monoclinic ZrO2 (space group P21/c), (001) surface, 5.2 Å film by PBE0@PBE → electron affinity χ 2.1 eV; vs measured: ZrO2 (phase not stated): electron affinity 2.5 eV
zinc-blende CdS, (110) surface, 12.6 Å film by PBE → electron affinity χ 4.5 eV; vs measured: CdS (P63mc): electron affinity 4.8 eV (single crystal, photoemission)
RbBa2PCl2 (space group P-6m2), (11-20) surface, 4.5 Å film by PBEsol → electron affinity χ 1.9 eV
SrH2, (001)-oriented slab, about 14 Å thick, with F for the outermost H by PBE → electron affinity χ 1.2 eV
InAlAsSb (space group P3m1), (11-20) surface, 8.6 Å film by PBEsol → electron affinity χ 3.9 eV
PtSiSe2TeS (space group Cm), nanosheet, 1 layer by PBE+D3(BJ) (remark: doubtful) → electron affinity χ 5.0 eV
ordered Ga0.25Al0.75N (space group P3m1), (11-20) surface, 7.9 Å film by PBE → electron affinity χ 3.3 eV
ScGaO3 (space group Pnma), (001) surface, 7.5 Å film by PBEsol → electron affinity χ 3.7 eV
Sb2S3 (space group Pnma), nanosheet, 2 layers by PBE+D3(BJ) → electron affinity χ 4.1 eV
PtPdSe2Te2, nanosheet by MS2 (remark: doubtful) → electron affinity χ 3.8 eV
monoclinic As2Se3 (space group P21/c), sheet, 3 layers by r²SCAN+D3(BJ) → electron affinity χ 3.8 eV
4H-SiC, (10-10) surface, 8.0 Å film, hydrogen-capped by r²SCAN → electron affinity χ 2.1 eV
wurtzite GaP (space group P63mc), (10-10) surface, 10.0 Å film by rSCAN → electron affinity χ 3.8 eV; vs measured: GaP (F-43m): electron affinity 4 eV (300 K)
SnHfO4 (space group I41md), (110) surface, 7.3 Å film by revPBE → electron affinity χ 5.0 eV
Bi2Te3 (space group R-3m), nanosheet, 2 layers by LDA → electron affinity χ 4.8 eV; vs measured: Bi2Te3 (R-3m): electron affinity 5.2 eV
ordered Ga0.6Al0.4P (space group R3m), (11-20) surface, 7.8 Å film by revPBE → electron affinity χ 3.9 eV
antifluorite Ca2Si, (111) surface, 16.6 Å film by PBEsol → electron affinity χ 2.3 eV
PtS (space group P42/mmc), (101) surface, 12.1 Å film by HSE06 → electron affinity χ 4.7 eV
Rb4HCl3 (space group P4/mmm), (110) surface, 12.9 Å film by PBE+D3(BJ) → electron affinity χ 0.8 eV
In2Ga4SeS5, nanosheet by LDA (remark: doubtful) → electron affinity χ 4.6 eV
chalcopyrite ZnSnP2 (space group I-42d), (110) surface, 6.0 Å film by PBEsol → electron affinity χ 5.1 eV; vs measured: ZnSnP2 (chalcopyrite, I-42d): electron affinity 4.25 eV
HfO2 (space group P42/nmc), (100) surface, 9.0 Å film by r²SCAN → electron affinity χ 1.7 eV; vs measured: HfO2 (phase not stated): electron affinity 2.7 eV
ordered Ge0.5Si0.5O2 (space group C2221), (110) surface, 10.2 Å film by PW91 → electron affinity χ 4.4 eV
TlInAl2Br8 (space group P-1), sheet, 2 layers by HSE06@PBE → electron affinity χ 3.7 eV
ordered Ga0.75Al0.25N (space group P3m1), (11-20) surface, 8.0 Å film by WC → electron affinity χ 4.0 eV
ordered Mg0.5Zn0.5O (space group R-3m), (11-20) surface, 4.5 Å film by PBEsol → electron affinity χ 4.0 eV
Li4SSe (space group R-3m), (11-20) surface, 8.3 Å film by HSE06 → electron affinity χ 1.7 eV
SnF2 (space group P41212), (001) surface, 8.5 Å film by PBEsol → electron affinity χ 2.1 eV
lonsdaleite Si, (11-20) surface, 3.8 Å film, hydrogen-capped by HSE06@PBE → electron affinity χ 2.2 eV
Rb2SnF6 (space group P-3m1), (10-10) surface, 21.4 Å film by PBEsol → electron affinity χ 2.3 eV
CdCl2 (space group R-3m), nanosheet, 3 layers by PBE+D3(BJ) → electron affinity χ 4.3 eV
Cd2AsI (space group P3m1), nanosheet, 1 layer by HSE06 → electron affinity χ 3.5 eV